| Crystal | Space group | System | experiment | Theory | Remark | Result |
|---|---|---|---|---|---|---|
| ZrIrGa₅ | P4/mmm, no. 123 | under biaxial strain of -1% in the (001) plane | - | PBEsol | - | average DOS within approximately ±0.2 eV of the Fermi level 0.359 states/eV per atom; average of the two in-plane principal stresses (tension taken as positive) -1.959 GPa |
| NiCl₃ | R3̄c, no. 167 | - | - | HSE12 | - | net magnetic moment μ 0.25 μB/atom |
| Ba₂GaNbO₆ | P4/mmm, no. 123 | -2.4% uniaxial strain parallel to [100] | - | HSE06 | doubtful | electron band mass 0.43 mₑ |
| PbBi₂O₆ | P3̄1m, no. 162 | using the CaBi₂O₆ cell parameters | - | r²SCAN | - | arithmetic mean of the Voigt and Reuss shear moduli 40.23 GPa; Young's modulus (Voigt–Reuss–Hill average) 108.7 GPa; c11 232.0 GPa; c12 143.8 GPa; c13 91.77 GPa |
| V₂CoNiSi₂ | P4̄m2, no. 115 | - | - | PBEsol | - | volume per atom 13.1 A^3/atom |
| In₃Al₂N₃P₂ | Cm, no. 8 | - | - | PBEsol | - | volume per atom 16.6 A^3/atom |
| BaCrO4 | I41/a | -1.5% uniaxial strain along [100] | unstrained BaCrO4 (Pnma): volume 15.38 Å³/atom (diffraction) | PBEsol | - | volume per atom 15.2 A^3/atom |
| W2MoO6 | P-31m | - | - | r²SCAN | - | E_f -1.96 eV/atom |
| HfNiGe | P4/nmm | - | - | MS-PBEl | doubtful: it includes the strain energy of another functional's geometry | E_f -0.75 eV/atom |
| Ag2SiSSe2 | Cmc21 | - | - | rSCAN | doubtful: it includes the strain energy of another functional's geometry | E_f -0.36 eV/atom |
| Co4AgRu5 | P4/mmm | -2% uniaxial strain along [100] | - | HSE06 | - | average DOS within approximately ±0.2 eV of the Fermi level 0.435 states/eV per atom; spin polarisation of the electronic states near the Fermi level -6.55 % |
| ordered Cd₀.₁₂₅Hg₀.₁₂₅Zn₀.₇₅Te | Cm, no. 8 | uniaxial ε_[010] = +3%, ε⊥ = 0 | - | HSE06 | - | calculated lowest direct bandgap 1.390 eV |
| In₂Al₅As₆Sb | R3m, no. 160 | - | - | r²SCAN | - | E_f -0.47 eV/atom |
| TiPt₂S₂Se₄ | P3m1, no. 156 | - | - | LDA+SOC | - | calculated VBM–CBM gap 0.00 eV |
| ordered Y₂In₀.₅Ga₀.₅N | P6̄m2, no. 187 | - | - | MACE-MPA-0 (machine-learned potential) | - | E_f -1.08 eV/atom |
| AlGaS₂Se | Cmc2₁, no. 36 | under biaxial strain of +0.8% in the (010) plane | - | HSE06+D3 | - | volume per atom 21.1 A^3/atom |
| Mn₂PdAl₃ | P4/mmm, no. 123 | AFM stacking of FM (100) layers | - | MS-PBEl | doubtful: it includes the strain energy of another functional's geometry | total energy relative to the ferromagnetically initialized calculation 101.6 meV per Mn atom |
| Zr2MoCoIr2Si3 | Amm2 | on the lattice of Ti2MoCoIr2Si3 | - | PBEsol | - | calculated VBM–CBM gap 0.00 eV |
| Sr₂Cu₂HgO₂Se₂ | I4/mmm, no. 139 | - | - | LDA | - | lowest optical-branch frequency at the BZ center (negative for an imaginary mode) -40.40 cm⁻¹ |
| RuPtCuAl₆ | P4mm, no. 99 | - | - | HSE06 | - | average DOS within approximately ±0.2 eV of the Fermi level 0.284 states/eV per atom |
| Ca2OsBiO6 | R-3 | -2% biaxial strain in the (0001) plane | - | HSE06 | - | volume per atom 13.5 A^3/atom |
| MnGa₆ | Cmcm, no. 63 | - | - | PBEsol+DMFT | - | largest screened d-shell local moment in the paramagnetic phase 0.351 Bohr magnetons; largest instantaneous d-electron local moment 2.017 Bohr magnetons; m*/m_band 1.273 |
| VW₃O₈ | Immm, no. 71 | -2.4% uniaxial strain parallel to [001] | - | PBEsol | - | average DOS within approximately ±0.4 eV of the Fermi level 0.403 states/eV per atom; spin polarisation of the electronic states near the Fermi level 3.41 %; largest local magnetic moment (spin contribution) 0.917 Bohr magnetons; E_strained − E_unstrained 11.52 meV per atom; uniaxial stress σ (positive in tension) -13.82 GPa |
| La₆GdSe₈ | Fm3̄m, no. 225 | - | - | HSE06 | doubtful | average DOS within approximately ±0.4 eV of the Fermi level 0.395 states/eV per atom |
| Ba2PBr | R-3m | - | - | SevenNet-l3i5 (machine-learned potential) | - | E_f -1.64 eV/atom |
| BaRa2Al3Si3H3 | R3 | - | - | r²SCAN | - | volume per atom 22.1 A^3/atom |
| CsNaLiSb | P2₁/m, no. 11 | - | - | HSE06 | doubtful: it includes the strain energy of another functional's geometry | E_f -0.53 eV/atom |
| Li2BaSiO4 | I-42m | +2% biaxial strain in the (100) plane, other dimensions held | - | HSE06 | - | E_onset (α = 10 μm⁻¹) 7.406 eV; reflectivity at 589 nm 6.671 %; real refractive index (589 nm) 1.696; Im(ñ) at 589 nm 0.000; real refractive index (193 nm) 1.961; Im(ñ) at 193 nm 0.008 |
| CaIrAlO6 | P-31c | - | - | r²SCAN | - | volumetric mass density 5.375 g/cc; mean nearest-neighbour (NN) spacing 1.942 Å; a 5.012 Å; c-axis length 10.09 Å; average Ca-site bond length (6 nearest neighbors) 2.366 Å |
| Sc3ZrIr2Rh2 | P4mm | - | - | PET-OMAD-S (machine-learned potential) | - | lowest optical-branch frequency at the BZ center (negative for an imaginary mode) 63.87 cm⁻¹ |
| hcp In | - | - | - | LDA | - | average DOS within approximately ±0.2 eV of the Fermi level 0.464 states/eV per atom; average vF 13.65 10⁵ m/s |
| MgMn4S3Se2 | R3m | - | - | PBEsol | not the ground state; without LO-TO splitting | maximum zone-center phonon frequency (no LO-TO splitting) 338 cm⁻¹ |